Simulation summary

N3TaZr2 (Immm, No. 71) by DFT-PBEsol (remark: without LO-TO splitting) => highest Γ-point phonon frequency 548 cm-1
LiNaS4Ta2 (P-3m1, No. 164), -1% biaxial strain in the (0001) plane by DFT-r2SCAN (remark: without LO-TO splitting) => highest Γ-point phonon frequency 434 cm-1
cubic spinel cadmium indate, +1.2% biaxial strain in the (111) plane by DFT-HSE06 (remark: without LO-TO splitting) => highest Γ-point phonon frequency 599 cm-1
NiSi (Pmmn), +4.5% shear strain between [010] and [100] by BEEF-vdW (remark: without LO-TO splitting) => highest Γ-point phonon frequency 403 cm-1 [observed: NiSi (Pnma): highest zone-centre phonon = 398 cm⁻¹ (film, Raman scattering at room temperature)]
MgPbSnTe4Zn (P2/m, No. 10) by DFT-r2SCAN (remark: without LO-TO splitting) => highest Γ-point phonon frequency 189 cm-1
phosphorus (P) (R-3m, No. 166), at 4 GPa by rVV10 (remark: without LO-TO splitting) => highest Γ-point phonon frequency 579 cm-1 [observed: P (orthorhombic A17 black phosphorus, Cmce) at ambient pressure: highest zone-centre phonon = 467 cm⁻¹ (Raman)]
CdHgS4Zn2 (R3m, No. 160), -4.5% uniaxial strain along [11-20], other dimensions held by DFT-HSE06 (remark: without LO-TO splitting) => highest Γ-point phonon frequency 351 cm-1
AsBeGeP (I2_12_12_1, No. 24) by PET-OMAD-S (machine-learned potential) (remark: without LO-TO splitting) => highest Γ-point phonon frequency 579 cm-1
Cd3Se2Te (Imm2) by DFT-r2SCAN (remark: without LO-TO splitting) => highest Γ-point phonon frequency 183 cm-1
AlCa3Mg2 (P4/mmm, No. 123) by DFT-PBEsol (remark: without LO-TO splitting) => highest Γ-point phonon frequency 221 cm-1
Au2CdSiTe4 (I-4, No. 82) by DFT-PBEsol (remark: without LO-TO splitting) => highest Γ-point phonon frequency 316 cm-1
AlCuMgNi (F-43m, No. 216) by DFT-HSE06 (remark: without LO-TO splitting) => highest Γ-point phonon frequency 319 cm-1
Nb3Ta2Ti (P4/mmm, No. 123), -3% uniaxial strain along [110] by DFT-PBEsol (remark: without LO-TO splitting) => highest Γ-point phonon frequency 215 cm-1
BaFMgO4P (C2/c, No. 15) by PBEsol0 (remark: without LO-TO splitting) => highest Γ-point phonon frequency 1061 cm-1
CuMg2Ni (P4/mmm, No. 123) by DFT-PBEsol (remark: without LO-TO splitting) => highest Γ-point phonon frequency 302 cm-1
Ca2GaPt2 (Immm, No. 71), on the lattice of Ca2Pt2Sn by DFT-HSE06 (remark: without LO-TO splitting) => highest Γ-point phonon frequency 198 cm-1
Au2Nb3 (I4/mmm, No. 139), +3% uniaxial strain along [100] by DFT-HSE06 (remark: without LO-TO splitting) => highest Γ-point phonon frequency 252 cm-1
Cd4Mg2S3Se3 (P3m1, No. 156), +1% biaxial strain in the (0001) plane by DFT-PBEsol (remark: without LO-TO splitting) => highest Γ-point phonon frequency 354 cm-1
In4As2PSb (I-4) by DFT-PBEsol (remark: without LO-TO splitting) => highest Γ-point phonon frequency 293 cm-1
CdO (Fm-3m) by DFT-PBEsol (remark: without LO-TO splitting) => highest Γ-point phonon frequency 254 cm-1 [observed: highest zone-centre phonon = 262 cm⁻¹ (rocksalt, infrared measurements)]
Cs2Pb2I2Cl3Br (Amm2), +5.4% shear strain between [100] and [001] by DFT-r2SCAN (remark: without LO-TO splitting) => highest Γ-point phonon frequency 217 cm-1
LaPd4Pt (Cmmm) by DFT-PBEsol (remark: without LO-TO splitting) => highest Γ-point phonon frequency 266 cm-1
SSe3SiSn (P3m1, No. 156) by rVV10 (remark: without LO-TO splitting) => highest Γ-point phonon frequency 409 cm-1
Al2CuPSe2 (I-4m2, No. 119) by PET-OMat-S (machine-learned potential) (remark: without LO-TO splitting) => highest Γ-point phonon frequency 423 cm-1